Computed values

| formula | symmetry | case | experimental value | method | remark | result |
|---|---|---|---|---|---|---|
| V2Pt intermetallic | I4/mmm | (110) facet, 9.3 Å film | - | HSE12 | - | calculated energy band gap 0.00 eV |
| La3IrNi2Zn3 intermetallic | - | (10-10)-cut slab, about 12 Å thick (on the ordered crystal's own axes), with Sm for the outermost La | - | DFT (PBEsol) | - | work function 2.64 eV |
| RbNa2Au3Bi2 intermetallic | R-3m | - | - | SOGGA11 | - | bulk modulus B0 22 GPa |
| BaY3Ru intermetallic | - | (001)-cut slab, about 13 Å thick (on the ordered crystal's own axes), with Ca for the outermost Ba | - | HSE06 hybrid DFT | - | calculated energy band gap 0.00 eV |
| TiZr2GeO8 | C2/m | neutral Zr vacancy (V_Zr), 36-atom cell | - | DD-RSH-CAM | - | calculated largest energy gap near the Fermi level 3.261 eV; calculated HOMO-LUMO energy gap ΔEHL 3.261 eV; total spin magnetic moment of the cell 4 Bohr magnetons; largest single-site spin moment (m_max) 0.798 Bohr magnetons |
| HfGe (hafnium germanide) | Fm-3m | - | - | PET-OMAD-S (machine-learned potential) | - | G_Hill 60.73 GPa; Hill-averaged Young's modulus 156.2 GPa; C11 306.1 GPa; C12 29.07 GPa; C44 32.35 GPa; Poisson's ratio (Hill) 0.286 |
| ScNbC2 (scandium niobium carbide) | P63/mmc | - | - | r2SCAN meta-GGA | - | enthalpy of formation -0.70 eV/atom |
| Mg2ZnNiO4 (magnesium zinc nickel oxide) | Cmmm | - | - | DFT (PBEsol) | not the ground state; doubtful: the gap is so narrow that the bands may be inverted | electron effective mass 0.81 mₑ |
| Hf5NbN6 (hafnium niobium nitride) | R32 | - | - | WC | - | mean density of states in a window of roughly ±0.4 eV centred on EF 0.289 states/eV per atom |
| Ti10Sn7 intermetallic | P-31m | (10-10) facet, 14.1 Å film | - | DFT (PBEsol) | - | work function 4.49 eV |
| Cd2ZnTe3 (cadmium zinc telluride) | Cc | - | - | PET-OMAD-S (machine-learned potential) | - | volume 32.0 Å³ per atom |
| CoNi4 | C2/m | - | - | DFT (PBEsol) | - | volume 10.4 Å³ per atom |
| Ca2NiCuSn4 intermetallic | Amm2 | (010) facet, 8.7 Å film | - | HSE06 hybrid DFT | - | calculated energy band gap 0.00 eV |
| ScAu2Zn2Ga | P-3m1 | - | - | HSE06 hybrid DFT | - | calculated energy band gap 0.00 eV |
| Ba2Cu6P3 (barium copper phosphide) | P-62m | - | - | SevenNet-0 (machine-learned potential) | - | volume 20.2 Å³ per atom |
| ZrPtS3Te | P3m1 | neutral S-on-Te antisite, 24-atom cell, from the pure elements | - | HSE06 hybrid DFT | doubtful: it includes the strain energy of another functional's geometry | defect formation enthalpy ΔHf -0.27 eV |
| MgNi | P63/mmc | (10-10) surface, 4.3 Å film | - | DFT-LDA | - | mean density of states in a window of roughly ±0.2 eV centred on EF 0.791 states/eV per atom |
| Sr4PSbI2 | P2/m | substitutional Sn on the Sb site (Sn_Sb), 1 in 4 | - | r2SCAN meta-GGA | - | total spin magnetic moment of the cell 1 Bohr magnetons; largest single-site spin moment (m_max) 0.400 Bohr magnetons |
| Ti2Sr2As2OF2 | I4/mmm | - | a = 4.049 Å | r2SCAN meta-GGA | - | lattice constant a 4.035 angstrom; c-axis length 19.54 angstrom; ρ 4.956 g/cm^3; mean distance to the closest neighbouring atom 2.370 angstrom; closest atom–atom distance 2.018 angstrom |
| Zn2Cd2SSe3 | Amm2 | neutral Cd vacancy (V_Cd), 32-atom cell | - | r2SCAN meta-GGA | doubtful: the moment doesn't fit the electron count, so bands are partly filled on this k-mesh | total spin magnetic moment of the cell 0.875 Bohr magnetons; largest single-site spin moment (m_max) 0.212 Bohr magnetons |
| LaLuSc2O6 (lanthanum lutetium scandium oxide) | Imm2 | - | - | HSE06 hybrid DFT | - | calculated largest energy gap near the Fermi level 5.513 eV; calculated HOMO-LUMO energy gap ΔEHL 5.513 eV |
| CaMg8Rh4 | I4/mmm | - | - | PBEsol+SOC | doubtful: the average over energy may be far from the value at the Fermi level itself, and can even change the other way | mean density of states in a window of roughly ±0.4 eV centred on EF 0.523 states/eV per atom |
| Sb2S3 | - | neutral S-on-Sb antisite (site 2 of 2) in a sheet, 30-atom cell | - | HSE06 hybrid DFT | doubtful: a missing or small moment may come from starting with too little spin, or none | calculated HOMO-LUMO energy gap ΔEHL 0.000 eV |
| MgLu2Ge2 | P4/mbm | In substituting for Ge, 1 in 12 | - | AM05 | - | mean density of states in a window of roughly ±0.4 eV centred on EF 0.343 states/eV per atom |